Simulation summary

1. Cu6GdLaCa in P6/mmm: HSE density of states within about 0.4 eV of the Fermi level 0.478 states/eV per atom, spin polarisation near the Fermi level 7.05 %, largest spin moment on one atom 7.265 μB
2. CoMoNbTi in Imm2: PBEsol+DMFT largest lasting moment of a d shell in the paramagnet 0.377 μB, largest instantaneous moment of a d shell 1.753 μB, mass enhancement of the quasiparticles 1.352
3. delafossite CuLaO2 in R-3m, (10-10) biaxial strain, ε = +0.8%: HSE lattice constant c 17.17 Å, density 5.335 g/cm³, mean distance to the nearest neighbour 1.972 Å, shortest distance from La to its first shell of neighbours 2.440 Å, longest distance from La to its first shell of neighbours 2.455 Å, strain normal to the (10-10) plane -0.683 % [experiment: unstrained CuLaO2 (delafossite, R-3m): a = 3.833, c = 17.092 Å]
4. TiTaNiCu2 in P4/nmm, -1.2% biaxial strain in the (110) plane: EAM (force field) (remark: doubtful: it relaxed to a cell whose proportions differ from the given one's by over 8%) volume 14 Å³ per atom
5. Ga2HgAu in Cmcm: LDA theoretical band gap 0.0 eV
6. Pt3Ru4 in I4/mmm: PET-OMat-S (machine-learned potential) bulk modulus 264 GPa
7. ordered LaRhSi0.5Ge0.5N in Imma, pressurized to 7.5 GPa: r²SCAN volume 16 Å³ per atom
8. Sn4NiPd in P4/mmm: BLYP formation energy -0.1 eV per atom
9. niobium disulfide in P-6m2: MACE-MPA-0 (machine-learned potential) (remark: doubtful: it includes the strain energy of another functional's geometry) formation energy -1.0 eV per atom [experiment: NbS2 (phase not stated): formation enthalpy -356 kJ/mol (298.15 K)]
10. Chevrel-phase Mo3S4: r²SCAN formation energy -0.8 eV per atom
11. Hg2AuAg3O8 in P-1, ε = +2% along [100], all other strain components zero: LDA theoretical smallest direct gap 0.829 eV
12. ordered Cu2Si0.25Ge0.75S3 in P1: HSE theoretical smallest direct gap 1.899 eV
13. silver indium telluride in Amm2: MACE-MPA-0 (machine-learned potential) volume 35 Å³ per atom [experiment: AgInTe2 (I-42d): volume 33.02 Å³/atom (diffraction)]
14. Pd2Co in Cmcm: GGA-PBEsol density 11.23 g/cm³, mean distance to the nearest neighbour 2.607 Å, lattice constant a 3.744 Å, lattice constant b 11.31 Å, lattice constant c 3.796 Å, mean distance from the Pd site to its 12 nearest neighbours 2.673 Å
15. Ga6O in R-3m: PET-OMAD-S (machine-learned potential) lowest optical phonon at the zone centre (negative if imaginary) 72.71 cm⁻¹
16. CuMoF6 in R-3: r²SCAN formation energy -2.4 eV per atom
17. W4V2C3N3 in P3m1, in the unit cell of Nb2W4C3N3: GGA-PBEsol bulk modulus 267 GPa
18. Pd4Cu3Pb in I4/mmm, on the lattice of Pd4Cu3Ge: r²SCAN density of states within about 0.2 eV of the Fermi level 0.282 states/eV per atom
19. Cd3STe2 in Imm2: GGA-PBEsol formation energy -0.4 eV per atom
20. Ni2ZrGe in P6_3/mmc, +2.4% equibiaxial strain in (0001), other strain components zero: GGA-PBEsol density of states within about 0.2 eV of the Fermi level 0.680 states/eV per atom, energy relative to the unstrained cell 20.71 meV/atom, mean in-plane stress, positive in tension 9.437 GPa
21. ScY3O6 in R-3: GGA-PBEsol (remark: doubtful) hole mass (harmonic mean over directions) 1.484 m_e
22. NbHfSe4 in P-3m1: r²SCAN (remark: doubtful: it includes the strain energy of another functional's geometry) formation energy -1.2 eV per atom
23. CuCoRu2Ta4 in Amm2: GGA-PBEsol formation energy -0.1 eV per atom
24. Pt4Co2Fe3Mn in Pmm2: r²SCAN volume 14 Å³ per atom